- La2NiO4 [I4/mmm]: PBEsol density 6.853 g cm⁻³, mean nearest-neighbor separation 2.179 Å, cell length a 3.916 Å, unit cell dimension c 12.66 Å, Ni-site bond length averaged over the 4 nearest neighbours 1.958 Å; vs experiment: a = 3.876, c = 12.683 Å (diffraction); La2NiO4 (Fmmm): density 7.02 g/cm³ (powder, 298 K, from literature cell parameters, X-ray density)
- ZrNbMo2Si4 [Pmmm]: PBEsol density 6.643 g cm⁻³, mean nearest-neighbor separation 2.565 Å, cell length a 3.439 Å, lattice parameter b 4.610 Å, unit cell dimension c 7.702 Å, Mo-site bond length averaged over the 12 nearest neighbours 2.819 Å
- Bi1 O3 Ru1 [Pm-3m]: r2SCAN density 9.632 g cm⁻³, mean nearest-neighbor separation 2.140 Å, cell length a 3.952 Å, Ru-site bond length averaged over the 6 nearest neighbours 1.976 Å
- Sb2 Sr1 Zn2 [P-3m1]: r2SCAN density 5.626 g cm⁻³, mean nearest-neighbor separation 2.835 Å, cell length a 4.511 Å, unit cell dimension c 7.735 Å, Sr-site bond length averaged over the 6 nearest neighbours 3.347 Å; vs experiment: a = 4.503, c = 7.721 Å (polycrystal)
- Hf1 O6 Sr2 Ta1 [P4/mmm]: PBEsol density 7.831 g cm⁻³, mean nearest-neighbor separation 2.183 Å, cell length a 5.740 Å, unit cell dimension c 4.058 Å, Ta-site bond length averaged over the 6 nearest neighbours 2.009 Å
- CsGaOS [Pmm2]: PBE density 4.342 g cm⁻³, mean nearest-neighbor separation 2.280 Å, cell length a 3.431 Å, lattice parameter b 3.878 Å, unit cell dimension c 7.205 Å, Ga-site bond length averaged over the 2 nearest neighbours 1.981 Å
- KO3Cl phase II [R3m]: PBEsol density 2.508 g cm⁻³, mean nearest-neighbor separation 1.770 Å, cell length a 5.714 Å, unit cell dimension c 8.608 Å, Cl-site bond length averaged over the 3 nearest neighbours 1.503 Å; vs experiment: KO3Cl (monoclinic, P21/m): density 2.32 g/cm³ (specific gravity)
- WSeTe [P-3m1]: PBE+D3(BJ) density 9.826 g cm⁻³, mean nearest-neighbor separation 2.604 Å, cell length a 3.388 Å, unit cell dimension c 13.27 Å, W-site bond length averaged over the 6 nearest neighbours 2.632 Å
- Ag1 Al1 S1 Se1 [I212121]: r2SCAN density 4.484 g cm⁻³, mean nearest-neighbor separation 2.370 Å, cell length a 5.757 Å, lattice parameter b 5.953 Å, unit cell dimension c 10.63 Å, Al-site bond length averaged over the 4 nearest neighbours 2.325 Å
- As1 Ga1 In2 N2 [P3m1]: PBEsol density 6.328 g cm⁻³, mean nearest-neighbor separation 2.200 Å, cell length a 3.641 Å, unit cell dimension c 18.39 Å, N-site bond length averaged over the 4 nearest neighbours 2.168 Å
- Al3 As2 P1 [P3m1]: PBEsol density 3.282 g cm⁻³, mean nearest-neighbor separation 2.413 Å, cell length a 3.967 Å, unit cell dimension c 9.717 Å, Al-site bond length averaged over the 4 nearest neighbours 2.430 Å
- Co3NiCu3In [P-6m2]: PBEsol density 9.394 g cm⁻³, mean nearest-neighbor separation 2.489 Å, cell length a 5.121 Å, unit cell dimension c 4.210 Å, In-site bond length averaged over the 12 nearest neighbours 2.588 Å
- Hf1 Mo3 N4 [P4/mmm]: PBEsol density 10.53 g cm⁻³, mean nearest-neighbor separation 2.127 Å, cell length a 3.080 Å, unit cell dimension c 8.683 Å, Mo-site bond length averaged over the 6 nearest neighbours 2.172 Å
- O2 Sn1 Zn1 [Cm], at a pressure of 12 GPa: PBEsol density 6.985 g cm⁻³, mean nearest-neighbor separation 1.959 Å, minimum nearest-neighbour distance for Sn 2.134 Å
- Co3 Ni5 Ru2 [P-6m2]: PBE density 9.610 g cm⁻³, mean nearest-neighbor separation 2.497 Å, cell length a 2.575 Å, unit cell dimension c 20.23 Å, Ni-site bond length averaged over the 12 nearest neighbours 2.530 Å
- Ge1 Mo1 [P213]: PBEsol density 9.271 g cm⁻³, mean nearest-neighbor separation 2.484 Å, cell length a 4.943 Å, Mo-site bond length averaged over the 13 nearest neighbours 2.828 Å
- HgZnAsI [P3m1]: PBE+D3(BJ) density 6.633 g cm⁻³, mean nearest-neighbor separation 2.612 Å, cell length a 4.228 Å, unit cell dimension c 7.564 Å, average Hg-site bond length (first coordination sphere) 2.529 Å
- matlockite-type PbFI: r2SCAN (remark: doubtful) density 7.094 g cm⁻³, unit cell dimension c 9.292 Å; vs experiment: a = 4.23, c = 8.77 Å
- Al2 Se1 Te1 [R3m]: PBE+D3(BJ) density 3.938 g cm⁻³, mean nearest-neighbor separation 2.549 Å, cell length a 3.904 Å, Al-site bond length averaged over the 4 nearest neighbours 2.565 Å
- Br2 Cl1 K3 [P3m1], P3m1 atomic arrangement with 31% mixed pairs: PBEsol density 2.570 g cm⁻³, mean nearest-neighbor separation 3.216 Å, cell length a 4.428 Å, unit cell dimension c 23.78 Å
- Hf1 Mg2 O6 Ti1 [Fm-3m]: r2SCAN density 5.100 g cm⁻³, mean nearest-neighbor separation 2.095 Å, cell length a 7.847 Å, Mg-site bond length averaged over the 12 nearest neighbours 2.775 Å
- As1 Bi1 Ni1 Rh1 [P3m1]: PBE density 10.16 g cm⁻³, mean nearest-neighbor separation 2.566 Å, cell length a 3.909 Å, unit cell dimension c 5.503 Å, Ni-site bond length averaged over the 7 nearest neighbours 2.605 Å
- rock-salt CrN: PBEsol (remark: not the ground state) density 6.555 g cm⁻³, mean nearest-neighbor separation 2.030 Å, cell length a 4.059 Å, Cr-site bond length averaged over the 6 nearest neighbours 2.030 Å; vs experiment: density 6.12 g/cm³ (fcc), a = 4.15 Å (cubic rock salt, 300 K)
- C2 Pb1 Si2 Sn1 [P3m1]: PBEsol density 6.807 g cm⁻³, mean nearest-neighbor separation 2.107 Å, cell length a 3.139 Å, unit cell dimension c 11.61 Å, average Pb-site bond length (first coordination sphere) 2.789 Å